Simulation summary

DFT-PBEsol predicts that PrCrO3 (space group Pm-3m) has a magnetic moment per atom of 0.00 μB/atom.

DFT (LDA) gives BaGd (space group Pm-3m) a mass density of 6.350 g cm⁻³, an average distance from each atom to its closest neighbor of 3.685 angstrom, a lattice parameter a of 4.255 angstrom and an average nearest-neighbor distance at the 8-coordinate Ba site of 3.685 angstrom.

DFT-PBEsol gives TaGa3 (space group I4/mmm) a mass density of 10.52 g cm⁻³, an average distance from each atom to its closest neighbor of 2.671 angstrom, a lattice parameter a of 3.777 angstrom, a lattice parameter c of 8.633 angstrom and an average nearest-neighbor distance at the 12-coordinate Ga site of 2.802 angstrom. In the lab, it shows a = 3.79, c = 8.94 Å (diffraction).

DFT (r2SCAN) gives Ta4WMo3N8 (space group C2/m) (+0.75% biaxial strain in the (010) plane) a d_max from Mo to its first coordination shell of 2.233 angstrom and a strain along the (010) plane normal of -0.579 %.

DFT (r2SCAN) predicts that HgZn3Se2Te2 (space group Pmm2) (+1.5% uniaxial strain along [100]) has a softest optical mode frequency at q = 0 (negative if unstable) of 23.34 cm-1.

PBE+D3(BJ) gives W2Ti2S7Se (space group Cm) a density of states within about 0.4 eV of the Fermi energy of 0.507 states/eV per atom.

SevenNet-l3i5 (machine-learned potential) predicts that TaNb5As2P4 (space group Imm2) has a compression modulus of 181 GPa.

DFT-PBE predicts that Mg7MnAs4 (space group P-42m) (3 GPa) (remark: doubtful) has a magnetic moment per atom of 0.16 μB/atom.

PBE+U predicts that CaGd2Se4 (space group Pnma) has a cell volume per atom of 27.9 Å^3/atom.

DFT-PBE predicts that Pb2ZrNbO6 (space group Fm-3m) has a density of states within about 0.2 eV of the Fermi energy of 0.390 states/eV per atom.

HSE06@PBE predicts that WMoSeTe3 (space group P3m1) (at 1 GPa) has a theoretical bandgap of 0.97 eV.

PBE+D3(BJ) predicts that rhombohedral Sb2Se3 (remark: without LO-TO splitting) has a highest Γ-point phonon frequency of 207 cm-1. Measurements on Sb2Se3 (orthorhombic Pbnm, Pnma) find a highest zone-centre phonon of 213.3 cm⁻¹ (single crystal, Raman spectroscopy).

r2SCAN+D3(BJ) predicts that AgSn (space group R-3m) (remark: doubtful: it includes the strain energy of another functional's geometry) has a ΔE relative to P3m1 of -60.94 meV atom⁻¹.

revPBE gives YPd2Si2 (space group I4/mmm) a density of states within about 0.2 eV of the Fermi energy of 0.491 states/eV per atom.

PET-MAD-S 1.6+D3(BJ) (machine-learned potential) predicts that columbite-type CaNb2O6 (biaxially strained by -0.75% in the (001) plane) has an E_strain of 0.766 meV atom⁻¹ and an average in-plane normal stress (+ tensile, − compressive) of -1.363 GPa.

DFT-PBE gives ordered TiSi0.5Ge0.5 (space group Pmmm) (biaxially strained by +1.5% in the (001) plane) a density of states within about 0.2 eV of the Fermi energy of 0.571 states/eV per atom and an average in-plane normal stress (+ tensile, − compressive) of 3.078 GPa.

DFT-PBE gives Ba2SrTi3O9 (space group Pm) (biaxially strained by -0.8% in the (001) plane) a d_max from Sr to its first coordination shell of 3.035 angstrom and a strain along the (001) plane normal of 1.410 %.

DFT-PBE gives TaSiC2 (space group R3m) a softest optical mode frequency at q = 0 (negative if unstable) of 141.3 cm-1.

DFT-PBE predicts that VW3Ge4Si4 (space group Imm2) (7.5 GPa) has a cell volume per atom of 13.9 Å^3/atom.

DFT-PBEsol predicts that CoNiSi4 (space group R-3m) (+1.5% uniaxial strain along [0001]) has a lattice parameter a of 3.756 angstrom, a lattice parameter c of 18.76 angstrom, a mass density of 4.999 g cm⁻³, an average distance from each atom to its closest neighbor of 2.299 angstrom, a shortest Ni–neighbor distance in the first coordination shell of 2.323 angstrom and a d_max from Ni to its first coordination shell of 2.367 angstrom.

rev-vdW-DF2 predicts that SnPtSe4 (space group P2/c) (-1.6% uniaxial strain along [010]) has a d_max from Sn to its first coordination shell of 2.758 angstrom and an average lateral strain of 1.093 %.

DFT (LDA) gives MgCNi3 (space group Pm-3m) an E_f of -0.12 eV per atom.

PET-OMAD-S (machine-learned potential) gives Sc2ZrAs2Se2 (space group Pmmm) a compression modulus of 86 GPa.

DFT-PBEsol gives TiSiGe (space group Pnma) a cell volume per atom of 14.8 Å^3/atom.

MACE-MPA-0+D3(BJ) (machine-learned potential) predicts that HfSSe (space group P3m1) (-3.6% biaxial strain in the (0001) plane) has a softest optical mode frequency at q = 0 (negative if unstable) of 136.4 cm-1.

PET-OMat-S (machine-learned potential) gives Sn3P4 (space group P6_3/m) a compression modulus of 36 GPa.

DFT-PBEsol predicts that In2AlAsSb2 (space group P3m1) has a cell volume per atom of 30.5 Å^3/atom.

DFT-PBE gives cubic perovskite PbSnO3 a mass density of 8.856 g cm⁻³, an average distance from each atom to its closest neighbor of 2.233 angstrom, a lattice parameter a of 4.123 angstrom and an average nearest-neighbor distance at the 6-coordinate Sn site of 2.062 angstrom. Experiment gives PbSnO3 (phase not stated) a density of 8.1 g/cm³.

SCAN predicts that ZrMoN2 (space group P-3m1) (remark: doubtful: it includes the strain energy of another functional's geometry) has an E_f of -0.97 eV per atom.

DFT-PBE predicts that CdF2 (space group P4_2/mnm) has a static ε_r of 7.5. In the lab, CdF2 (fluorite, Fm-3m) shows a static permittivity of 8.33 (298 K).

PBE+D3(BJ) gives MoTaS4 (space group P-6m2) (using the MoReS4 cell parameters) a density of states within about 0.2 eV of the Fermi energy of 0.388 states/eV per atom.

DFT (r2SCAN) gives a two-dimensional structure of InTe an electron affinity of 3.68 eV.